compound & symmetry & case & theory & remark & calculated VBM–CBM gap [eV] & lab value \\
\hline
Mg6Pt2Ag & P-3m1 & (10-11) surface, 14.4 Å film & optPBE-vdW & - & 0.00 & - \\
CoTa$_2$(100) & I4/mcm & d$_{slab}$ = 12.1 Å & HSE06 & - & 0.00 & bulk CoTa2 (C16, I4/mcm): band gap = 0 eV (a metal, no gap) \\
RhMnSe4 & P2/m & sheet, 1 layer & r2SCAN+rVV10 & - & 0.00 & - \\
Ba2SrAl2As4 & C2/m & (010) surface, 8.3 Å film & HSE12s & - & 0.44 & - \\
HgZn2STe2 & Cm & - & HSE06 & - & 0.31 & - \\
Sr2CaI6 & C2/m & - & r2SCAN+D3(BJ) & - & 4.03 & - \\
PtNi2Ga & I-4m2 & - & HISS & - & 0.00 & - \\
SrZn2Ge2 & P4/nmm & (100) surface, 6.5 Å film & HSE12s & - & 0.00 & bulk SrZn2Ge2 (I4/mmm): band gap = 0 eV (metallic, no gap) \\
GePb$_4$Si$_3$Sr$_4$ & Pm & - & r2SCAN & - & 0.00 & - \\
chalcopyrite As$_2$BeSi & I-42d & - & r2SCAN0 & - & 2.47 & - \\
Ba2Cu2TeSe2 & P-1 & - & r2SCAN & doubtful: a reported test of magnetic order or of stability may not show what is said of it & 0.61 & - \\
N$_2$SeTi$_2$ & C2/m & - & r2SCAN-L & - & 0.00 & - \\
BiC$_2$Sc$_4$Zn(11-20) & P-6m2 & d$_{slab}$ = 6.7 Å & r2SCAN+rVV10 & - & 0.00 & - \\
Co$_2$Fe(101) & I4/mcm & d$_{slab}$ = 6.8 Å & PBEsol & - & 0.00 & - \\
F$_7$KTl$_2$ & Cmmm & - & HSE06 & - & 3.91 & - \\
Au$_2$PdSn & I-4m2 & - & r2SCAN & - & 0.00 & - \\
ordered SiSe$_{0.75}$S$_{0.25}$ & C2 & - & rVV10 & - & 0.00 & - \\
GeSY & P4/nmm & - & HISS+SOC & - & 0.00 & - \\
CaMg$_2$O$_8$P$_2$(10-11) & P-3 & d$_{slab}$ = 7.7 Å & HSE06 & - & 6.08 & - \\
CuHfSi$_4$Zr & - & film with its surfaces parallel to the (001) planes, approximately 7 Å thick, indexed in the ordered unit cell, with Ag on the outermost Cu sites & HSE06 & - & 0.00 & - \\
Ag$_2$Pd & Pnma & - & BEEF-vdW & - & 0.00 & - \\
BaYCuSe3 & P21/m & (010) surface, 4.1 Å film & HISS & - & 3.26 & - \\
Ag$_2$Br$_4$Pb(110) & C2/m & d$_{slab}$ = 8.5 Å & PBEsol & - & 2.62 & - \\
Ag2In2Sn & P4/mbm & (100) surface, 12.3 Å film & HSE06 & - & 0.00 & - \\